First-principles data

* TaWMoS6 in Cm, -2% biaxial strain in the (001) plane: rev-vdW-DF2 volume 17.5 Å³/atom
* Mg2Zn5Se2Te5 in R3m: PBEsol volume 27.6 Å³/atom
* Y2Co4Si3P in P4mm: PBEsol volume 14.0 Å³/atom
* ZrMo3S8 in Imm2: GFN1-xTB (tight binding) (remark: doubtful: it relaxed to a cell whose proportions differ from the given one's by over 8%) volume 18.7 Å³/atom
* CaMnAs in P4/nmm, at 4.5 GPa: PET-OMat-S (machine-learned potential) volume 18.0 Å³/atom
* SnGeSe2 in C2: PET-OMAD-S (machine-learned potential) volume 24.2 Å³/atom
* stannite Cu2CdSnS4 in I-42m, +1% uniaxial strain along [110]: AM05 volume 21.1 Å³/atom
* KPtF3 in Pm-3m: PBEsol volume 15.9 Å³/atom
* V2Cr3Ru in R-3m: r2SCAN volume 12.9 Å³/atom
* MgBe3Po4 in P-43m: r2SCAN volume 28.1 Å³/atom
* Sc4InSeS2 in P2/m: SevenNet-l3i5 (machine-learned potential) volume 20.3 Å³/atom
* GeSe2 in I-42d, +0.8% biaxial strain in the (001) plane: rVV10 (remark: doubtful: it relaxed to a cell whose proportions differ from the given one's by over 8%) volume 27.9 Å³/atom
* HfNb2Si2C5 in R3m: PET-OMAD-S (machine-learned potential) volume 12.9 Å³/atom
* Pb4MnSe2Te3 in I4mm, +1.2% biaxial strain in the (001) plane: HSE06 (remark: not the ground state) volume 31.7 Å³/atom
* C5H8S3 in C2/c: r2SCAN+D3(BJ) volume 11.7 Å³/atom
* Si2CN4 in Aea2: r2SCAN+rVV10 volume 13.1 Å³/atom
* cubic PbZrO3 in Pm-3m: r2SCAN volume 14.4 Å³/atom; vs experiment: PbZrO3 (Pbam): volume 14.25 Å³/atom (300 K, diffraction)
* Ti2Pt3Ni3 in Pmmm: EAM (force field) volume 13.7 Å³/atom
* MgIn2GaSn2 in Ibam: r2SCAN+D3(BJ) volume 24.8 Å³/atom
* BaSr2O3 in Immm, Imm2 ordering: MACE-MPA-0 (machine-learned potential) volume 19.0 Å³/atom
* LaCuOTe in P4/nmm: PBEsol volume 19.6 Å³/atom
* C10H6Cl2N4 in P-1: HSE06+D3 volume 11.9 Å³/atom
* Al4N2AsSb in Pmm2: PET-OMAD-S (machine-learned potential) volume 16.6 Å³/atom
* V6CrRu in Cmmm, external pressure of 10 GPa: SevenNet-l3i5 (machine-learned potential) volume 12.7 Å³/atom